DFT results

- Bi10MnTe7 (space group P3m1, no. 156): r²SCAN+rVV10 volume 33.9 Å^3/atom
- Rh7AsP3 (space group I4/mmm, no. 139): r²SCAN volume 15.2 Å^3/atom
- Ta3WNi2 (space group Fmm2, no. 42): r²SCAN volume 15.1 Å^3/atom
- Na2PtTe3 (space group C2/m): r²SCAN+rVV10 volume 27.3 Å^3/atom
- Pr7O8Te2 (space group R-3m, no. 166): r²SCAN+D4 volume 19.3 Å^3/atom
- Ba2NiPd2PtTl2In2 (space group Pm, no. 6): r²SCAN volume 24.7 Å^3/atom
- Ca2Mg4P3Cl3 (space group P-3, no. 147): HSE06 volume 24.5 Å^3/atom
- ZnGa2HfN4 (space group Pmn2_1, no. 31): HSE06 volume 12.4 Å^3/atom
- Ba3Pd7B2 (space group R-3m, no. 166): r²SCAN volume 18.8 Å^3/atom
- BaCu2SiTe4 (space group P3_121, no. 152): r²SCAN volume 30.2 Å^3/atom
- Hf3N4 (space group Imma): r²SCAN volume 13.2 Å^3/atom [experiment: Hf3N4 (I-43d): volume 10.75 Å³/atom (diffraction)]
- Mg5OsTe36O78 (space group P3): r²SCAN volume 14.4 Å^3/atom
- KNaIr4Zn2Si4 (space group Pmma): r²SCAN+rVV10 volume 18.1 Å^3/atom
- In2TiO5 (space group Pnma, no. 62): r²SCAN volume 11.9 Å^3/atom
- TlYW2O8 (space group I-4, no. 82): r²SCAN volume 14.3 Å^3/atom
- Nd2Re3B6 (space group C2/c): r²SCAN volume 12.4 Å^3/atom
- Sb (space group P-3m1): r²SCAN+D4 volume 34.9 Å^3/atom [experiment: Sb (R-3m): volume 30.21 Å³/atom (299 K, diffraction)]
- Ta2WMo2O14 (space group P1, no. 1): r²SCAN+rVV10 volume 13.9 Å^3/atom
- MnInGa2O6 (space group P-1, no. 2): HSE06 volume 11.7 Å^3/atom
- BiCuSc2Mo6O24 (space group P21): r²SCAN volume 16.5 Å^3/atom
- Sc3Hf3Hg2PbB8N (space group P3m1, no. 156), non-spin-polarized: r²SCAN volume 13.1 Å^3/atom
- HfOs2Al2 (space group I4/mmm, no. 139): r²SCAN volume 15.1 Å^3/atom
- Pa2GeO6 (space group C2/c): r²SCAN volume 14.8 Å^3/atom
- AlW(PO4)3 (space group R-3, no. 148): r²SCAN volume 12.9 Å^3/atom